## ZrTiCu [P4/nmm], (100) surface, 6.1 Å film
LDA results
computed band gap: 0.00 eV

## GaSeF [Pnnm]
MS-B86bl results
computed band gap: 3.09 eV

## Ag4Cu3 [C2/m]
HISS results
computed band gap: 0.00 eV

## CdZnS2 [I-42d], (110) surface, 7.9 Å film
r2SCAN results
computed band gap: 2.46 eV

## Sr2Ga3 [Fdd2], (100) surface, 15.6 Å film
PBEsol results
computed band gap: 0.00 eV

## LaAuS2 [C2/m], (010) surface, 9.2 Å film
PBEsol+D3(BJ) results
computed band gap: 1.56 eV

## Fe8Ni [I4/mmm]
PBEsol+DMFT results
computed band gap: 0.00 eV

## Na3Cu3P2Se7S [No. 1]
HSE06 results
computed band gap: 2.17 eV

## BaMoWO6 [P312]
PBEsol+DMFT results
computed band gap: 0.00 eV

## Ca2Pd3Sb(10-10) slab [No. 194], 14.5 Å thick layer
PBEsol results
computed band gap: 0.00 eV

## ScAgTe2O8 [Cmmm], (010) surface, 10.7 Å film
r2SCAN results
remark: doubtful: the gap is so narrow that the bands may be crossed or inverted
computed band gap: 0.09 eV

## Mg5SSe4 [Immm], (010) surface, 10.8 Å film
HSE06 results
computed band gap: 2.90 eV

## HgAsP(11-20) slab [No. 160], 5.2 Å thick layer
HISS+SOC results
computed band gap: 1.13 eV

## SrCaMgPBi [No. 36]
HSE12s results
computed band gap: 1.22 eV

## ordered MoAs1.5P0.5 [No. 1]
HSE06 results
computed band gap: 0.00 eV

## Mn4Cr3Ru [No. 47]
r2SCAN results
remark: doubtful
computed band gap: 0.00 eV

## ordered Mg0.25Zn0.75O(1 0 0) slab [No. 139], 10.6 Å thick layer
PBEsol+D3(BJ) results
computed band gap: 1.08 eV
experiment: Mg0.25Zn0.75O (alloy, wurtzite, P63mc): band gap 3.8 eV (film, 300 K, optical absorption)

## Mg2Cd2S3Se(0 1 0) slab [No. 8], 6.2 Å thick layer
HSE06 results
computed band gap: 3.32 eV

## V2Sn(1 1 0) slab [No. 139], 6.9 Å thick layer
HSE06 results
computed band gap: 0.00 eV

## LiCo6Ge6 [P6/mmm], (10-11) surface, 7.5 Å film
HSE06 results
computed band gap: 0.00 eV

## BaCaZn [P4/nmm]
BEEF-vdW results
computed band gap: 0.00 eV

## CaIr2O6(10-11) slab [No. 162], 13.2 Å thick layer
PBEsol results
computed band gap: 0.00 eV

## Y2Si3 [No. 12]
mBEEF results
computed band gap: 0.00 eV

## Ge3Si2C(1 0 0) slab [No. 119], 5.5-Å-thick slab passivated with hydrogen
r2SCAN results
computed band gap: 0.66 eV